DFT results

Within WC, zinc-blende CdTe (space group F-43m) (+0.5% biaxial strain in the (001) plane) is found to have a hole effective mass (harmonic mean over directions) of 0.127 m₀. As measured, unstrained CdTe (F-43m) has a hole mass of 0.72 mₑ (of the heavy hole).

Within revPBE+D3, 3C-silicon carbide (+3% biaxial (110) strain at constant perpendicular cell length) is found to have a hole effective mass (harmonic mean over directions) of 0.498 m₀, an energy relative to the unstrained structure of 32.61 meV atom⁻¹ and an average in-plane stress (σ<sub>xx</sub> + σ<sub>yy</sub>)/2 (tensile > 0) of 15.47 GPa. In the lab, unstrained SiC (3C, F-43m) shows a hole mass of 0.45 m_e.

Within DFT-PBEsol, cubic strontium fluoride is found to have a hole effective mass (harmonic mean over directions) of 2.139 m₀.

wurtzite zinc sulphide (space group P6<sub>3</sub>mc) (5 GPa) was studied in DFT-PBEsol, where its hole effective mass (harmonic mean over directions) equals 0.449 m₀, its isotropic shear modulus μ (Hill approximation) equals 32.63 GPa, its Young's modulus E in the Hill approximation equals 88.26 GPa, its elastic constant C<sub>11</sub> equals 145.3 GPa and its elastic constant C<sub>12</sub> equals 81.81 GPa. In experiments on ZnS (P63mc) at ambient pressure, the hole mass is 0.49 m_e (in the basal plane, top), the shear modulus is 33.3 GPa (single crystal), the Young's modulus is 87.3 GPa (single crystal) and the C12 is 59 GPa (single crystal, ultrasonic). In experiments on ZnS (wurtzite (2H), P63mc) at ambient pressure, the C11 is 124 GPa (single crystal, 298 K).

Within LDA (VWN), α-sodium cobalt oxide ((0001) plane strained biaxially by +1%) (remark: doubtful) is found to have a hole effective mass (harmonic mean over directions) of 3.497 m₀.

Within DFT-PBEsol, NiZrGe half-Heusler is found to have a hole effective mass (harmonic mean over directions) of 0.598 m₀, an isotropic shear modulus μ (Hill approximation) of 86.30 GPa, a Young's modulus E in the Hill approximation of 217.8 GPa, an elastic constant C<sub>11</sub> of 268.9 GPa and an elastic constant C<sub>12</sub> of 93.86 GPa.

Within DFT (LDA), zinc-blende AlAs (space group F-43m) (-1.2% uniaxial strain along [110]) is found to have a hole effective mass (harmonic mean over directions) of 0.238 m₀.

Within DFT-PBEsol, ordered In<sub>0.25</sub>Ga<sub>0.5</sub>Al<sub>0.25</sub>As (space group P-4m2) (at the lattice parameters of InGa<sub>2</sub>AlP<sub>4</sub>) is found to have a hole effective mass (harmonic mean over directions) of 0.154 m₀.

Within DFT-PBEsol, zinc selenide (ZnSe) is found to have a hole effective mass (harmonic mean over directions) of 0.218 m₀, an isotropic shear modulus μ (Hill approximation) of 28.72 GPa, a Young's modulus E in the Hill approximation of 75.23 GPa, an elastic constant C<sub>11</sub> of 89.62 GPa and an elastic constant C<sub>12</sub> of 54.05 GPa. In experiments on ZnSe (F-43m), the hole mass is 0.6 m_e (zincblende), the shear modulus is 29.1 GPa, the Young's modulus is 67.2 GPa (cubic), the C11 is 81 GPa (cubic, 293 K) and the C12 is 48.8 GPa (298 K).

magnesium oxide (MgO) (4.5 GPa) was studied in DFT-PBE, where its hole effective mass (harmonic mean over directions) equals 0.858 m₀, its isotropic shear modulus μ (Hill approximation) equals 131.1 GPa, its Young's modulus E in the Hill approximation equals 313.3 GPa, its elastic constant C<sub>11</sub> equals 316.7 GPa and its elastic constant C<sub>12</sub> equals 98.57 GPa. As measured, MgO (cubic, Fm-3m) at ambient pressure has a shear modulus of 130.3 GPa and a Young's modulus of 320 GPa. As measured, MgO (rock salt, Fm-3m) at ambient pressure has a C12 of 96.5 GPa (single crystal, 293 K). As measured, MgO (rock-salt, Fm-3m) at ambient pressure has a C11 of 289 GPa.

Within non-SCC DFTB (tight binding), cubic boron nitride (uniaxially strained by +2.4% along [110], zero transverse strain) is found to have a hole effective mass (harmonic mean over directions) of 0.628 m₀, an energy relative to the unstrained structure of 7.041 meV atom⁻¹ and a stress along the uniaxial loading direction (positive for tension) of 14.20 GPa.

Within DFT-PBE, perovskite KTO ((001) plane strained biaxially by -1.2%) (remark: doubtful) is found to have a hole effective mass (harmonic mean over directions) of 1.436 m₀.